compound & symmetry & system & method & remark & result & experimental value \\
\hline
ZrS (zirconium monosulfide) & P4/nmm & O substituting for S (O_S), on 1 of 16 sublattice sites & DFT (PBEsol) & - & substitution energy -0.90 eV & - \\
Ta6WMo5 & C2/m & - & DFT (PBEsol) & - & DOS near EF (about ±0.4 eV) 0.738 states/eV per atom & - \\
WAlO4 & Cmmm & Na substituting for W (Na_W), on 1 of 4 sublattice sites & DFT (r2SCAN) & - & lattice parameter a 6.355 Å; lattice parameter b 6.559 Å; lattice parameter c 2.950 Å; doped-site bond distance d_avg, averaged over the 6 nearest neighbours 2.158 Å; ΔV/V (per-atom volumes) 3.122 % & - \\
SrCaMgP2 & - & (110) thin film, film thickness ~8 Å, plane indexed on the ordered lattice & DFT (r2SCAN) & - & ionization potential 3.06 eV & - \\
cubic perovskite BaMoO3 & Pm-3m & Se substituting for Mo, 1 in 8 & rev-vdW-DF2 & - & DOS near EF (about ±0.4 eV) 0.386 states/eV per atom & - \\
Mg2PN3 & Cmc21 & Be substituting for Mg (Be_Mg), on 1 of 16 sublattice sites & N12 & - & calculated largest eigenvalue gap in the neighborhood of the Fermi level 3.882 eV; calculated gap between the highest occupied and lowest unoccupied levels 3.882 eV & undoped Mg2PN3 (Cmc21): band gap 5.0 eV (powder, diffuse reflectance) \\
Hf2Ni2AlSb & I-42d & - & r²SCAN+rVV10 & doubtful & directional harmonic mean hole mass ⟨1/mh*⟩⁻¹ 0.895 m_e & - \\
Cs2NiP2S6 & P21/c & Rb substituting for Cs (Rb_Cs), on 1 of 8 sublattice sites & DFT (r2SCAN) & - & total magnetization of the cell 8 μB; highest spin magnetic moment among all atomic sites 1.454 μB & - \\
Y2IrNi & Fm-3m & Hf substituting for Y, 1 in 16 & r²SCAN+rVV10+SOC & doubtful: it includes the strain energy of another functional's geometry & substitution energy -0.21 eV & - \\
AuAg3In8 & Pm-3m & (111) face, 3.8 Å thick & DFT (r2SCAN) & - & surface energy γ 0.55 J/m2 & - \\
La2GeMoO8 & I-4 & neutral Mo vacancy, 48-atom cell & DFT (PBEsol) & - & total magnetization of the cell 6 μB; highest spin magnetic moment among all atomic sites 0.851 μB & - \\
MnPt3 & P63/mmc & (0001) face, 4.5 Å thick & PET-OMat-S (machine-learned potential) & - & surface energy γ 1.45 J/m2 & - \\